First-principles data

With r2SCAN+rVV10, we obtain for a random solid solution of Pb₀.₇₅₆Mg₀.₂₄₄Se in Fm-3m, No. 225 a mean atomic volume of 27.0 Å³ per atom. Calculations on a random solid solution of CuGa₀.₈₇₅B₀.₁₂₅S₂ in I-42d, No. 122 with r²SCAN yield a mean atomic volume of 18.0 Å³ per atom. Calculations on a random alloy of Ba1.875Sr1.125GeO in Pnma with r2SCAN+rVV10 yield a mean atomic volume of 28.6 Å³ per atom. With r2SCAN+U, we obtain for a random alloy of SrV0.25Ru0.75O3 in Pm-3m a mean atomic volume of 12.0 Å³ per atom. Experiment gives LiNbO2 (P63/mmc) a volume of 9.66 Å³/atom (diffraction). Calculations on lithium niobite (LiNbO₂) with r²SCAN yield a mean atomic volume of 9.5 Å³ per atom. With r²SCAN, we obtain for a random solid solution of Co₂MnGa₀.₂₅Sb₀.₇₅ in Fm-3m, No. 225 a mean atomic volume of 12.8 Å³ per atom. With r²SCAN, we obtain for Au4 Mn1 in I4/m, No. 87 a mean atomic volume of 17.1 Å³ per atom. Calculations on a random alloy of Cu0.75Ag0.25AlS2 in I-42d with r²SCAN yield a mean atomic volume of 19.0 Å³ per atom. With r2SCAN+rVV10, we obtain for Ca1 Rh1 Y1 in I4mm, No. 107 a mean atomic volume of 25.7 Å³ per atom. Experiment gives Bi2 O3 (P-421c) a volume of 16.91 Å³/atom (diffraction). With r²SCAN, we obtain for Bi2 O3 in P-42₁c, No. 114 a mean atomic volume of 17.4 Å³ per atom. Calculations on Ba4 N1 Pt1 in C2/m, No. 12 with r2SCAN+rVV10 yield a mean atomic volume of 39.8 Å³ per atom. With r²SCAN, we obtain for a random solid solution of (Y₀.₁₀₄La₀.₈₉₆)₂O₃ in Ia-3, No. 206 a mean atomic volume of 18.0 Å³ per atom. Calculations on zinc-blende BeS in F-43m with r²SCAN yield a mean atomic volume of 14.4 Å³ per atom. In experiments on CdS (P63mc), the volume is 25.12 Å³/atom (diffraction). With r2SCAN+rVV10, we obtain for greenockite (CdS) a mean atomic volume of 25.0 Å³ per atom. Calculations on a random solid solution of Cu₀.₂₅Ag₀.₇₅GaS₂ in I-42d, No. 122 with r²SCAN yield a mean atomic volume of 20.8 Å³ per atom. With r²SCAN, we obtain for a random solid solution of AgIn₀.₉Al₀.₁O₂ in R-3m, No. 166 a mean atomic volume of 14.3 Å³ per atom. When PbO (P4/nmm) is measured, the volume is 19.88 Å³/atom (300 K, diffraction). Calculations on α-PbO in P4/nmm with r2SCAN+rVV10 yield a mean atomic volume of 19.8 Å³ per atom. Calculations on O8 Ru2 Sr1 in R-3, No. 148 with r²SCAN yield a mean atomic volume of 15.9 Å³ per atom. Calculations on Br4 Ca1 Mg1 in C2/m, No. 12 with r2SCAN+rVV10 yield a mean atomic volume of 29.4 Å³ per atom. With r²SCAN, we obtain for a random alloy of Mo0.25Cr0.75P4 in C2/c a mean atomic volume of 15.7 Å³ per atom. Measurements on SrF2 (Fm-3m) find a volume of 16.26 Å³/atom (diffraction). With r²SCAN, we obtain for cubic SrF₂ in Fm-3m, No. 225 a mean atomic volume of 16.2 Å³ per atom. Calculations on ZnB2C8N8 in P-3m1 with r2SCAN+rVV10 yield a mean atomic volume of 14.9 Å³ per atom.